Calculated properties

HSE06@PBE predicts that a gallium(III) arsenide(110) slab (16.3 Å film) has a theoretical band gap of 1.35 eV. In experiments on bulk GaAs (F-43m), the band gap is 1.42 eV (300 K, bulk). r²SCAN gives MgZn<sub>4</sub>SSe<sub>4</sub> in R3m a theoretical band gap of 2.06 eV. GGA-PBE predicts that a LaMn<sub>2</sub>Ge<sub>2</sub>(101) slab in I4/mmm (11.4 Å film) has a theoretical band gap of 0.00 eV. PBE+D3 gives the (001) surface of CsGaS2-mC16 in C2/c (11.0 Å film) a theoretical band gap of 2.75 eV. GGA-PBE gives Ga<sub>2</sub>AlP<sub>3</sub> in P3m1 a theoretical band gap of 1.64 eV. GGA-PBEsol gives an YSc<sub>2</sub>InN<sub>4</sub>(100) slab in I-4m2 (4.6 Å film) a theoretical band gap of 0.97 eV. WC gives LaYScAlO6 in I-4 a theoretical band gap of 3.52 eV. LDA predicts that a sheet of alpha-SnO in P4/nmm (2 layers) has a theoretical band gap of 1.02 eV. Measurements on SnO (P4/nmm) find an optical gap of 4.2 eV (nanostructure, 1 layer, electron energy-loss onset). optB88-vdW gives the (11-20) surface of TaSiC2 in R3m (9.6 Å film) a theoretical band gap of 0.00 eV. GGA-PBE predicts that the (11-20) surface of HgZnSeTe in R3m (4.2 Å film) has a theoretical band gap of 2.28 eV. SCAN gives Hf<sub>3</sub>Ti<sub>3</sub>NiAl<sub>2</sub> in Amm2 a theoretical band gap of 0.00 eV. GGA-PBEsol gives the (001) surface of CoNi2Si6 in Immm (22.6 Å film) a theoretical band gap of 0.00 eV. GGA-PBE gives GaSc3O6 in R3 a theoretical band gap of 4.37 eV. PBE+D3(BJ) predicts that an InAlN<sub>2</sub>(11-20) slab in P3m1 (5.0 Å film) has a theoretical band gap of 0.75 eV. Experimentally, Al0.5In0.5N (alloy, wurtzite, P63mc) has an optical gap of 2.56 eV (film, sputtered on sapphire, degenerate n-type 10^20-10^21 cm-3, Burstein-Moss shifted). GGA-PBE gives a (0001)-oriented film of cobalt (about 10 Å thick, with Pd for the outermost Co) a theoretical band gap of 0.00 eV. LDA predicts that a (0001) film of AuAg3 (about 10 Å thick, with Cu for the outermost Ag) has a theoretical band gap of 0.00 eV. GGA-PBE gives a CdZnTe<sub>2</sub>(110) slab in I-42d (6.7 Å film) a theoretical band gap of 1.71 eV. HSE06+D3(BJ) predicts that the (100) surface of Rb2SnO2 in P212121 (11.8 Å film) has a theoretical band gap of 2.65 eV. HSE gives a (101) film of LiMgN (about 12 Å thick, with K for the outermost Li) a theoretical band gap of 0.43 eV. HSE06@PBE predicts that MgCdZn<sub>2</sub>O<sub>4</sub> in Amm2 has a theoretical band gap of 2.29 eV. GGA-PBEsol gives a hexagonal lanthanum oxysulfide(10-11) slab (12.4 Å film) a theoretical band gap of 2.85 eV. r²SCANh predicts that MgZnF<sub>4</sub> in P-42<sub>1</sub>m has a theoretical band gap of 6.57 eV. PBEsol0 predicts that In<sub>2</sub>ClI in C2/m has a theoretical band gap of 1.92 eV. GGA-PBEsol gives an AuAg<sub>6</sub>(11-20) slab in R-3 (3.8 Å film) a theoretical band gap of 0.00 eV. PBE+D3(BJ) gives Nb<sub>3</sub>MoS<sub>3</sub>Se<sub>2</sub>Te<sub>3</sub> in Pm a theoretical band gap of 0.00 eV. r²SCAN gives a platinum digermanide(010) slab in Pnnm (9.3 Å film) a theoretical band gap of 0.00 eV. In experiments on bulk PtGe2 (Pnnm), the band gap is 0 eV (metallic, no gap). GGA-PBEsol predicts that the (100) surface of rutile GeO2 in P42/mnm (8.8 Å film) has a theoretical band gap of 2.13 eV. In the lab, bulk GeO2 (rutile, P42/mnm) shows an optical gap of 5.35 eV (direct-allowed transition). HSEsol gives Y<sub>2</sub>InN<sub>3</sub> in P4/mmm a theoretical band gap of 1.08 eV. rSCAN gives Al2O3 in R-3 a theoretical band gap of 6.62 eV. Measurements on Al2O3 (hR10, R-3c) find a band gap of 8.7 eV (ceramic, >99% purity). r²SCAN gives a tetragonal hafnium dioxide(100) slab (8.9 Å film) a theoretical band gap of 3.77 eV. Experiment gives bulk HfO2 (amorphous) a band gap of 5.7 eV (electron energy loss spectroscopy). HSE gives a sheet of BiSbSeTe2 in C2/m (2 layers) a theoretical band gap of 0.68 eV. revPBE+D3(BJ) predicts that a t-tellurium(10-11) slab (11.6 Å film) has a theoretical band gap of 0.00 eV. In the lab, bulk Te (P3121) shows a band gap of 0.33 eV.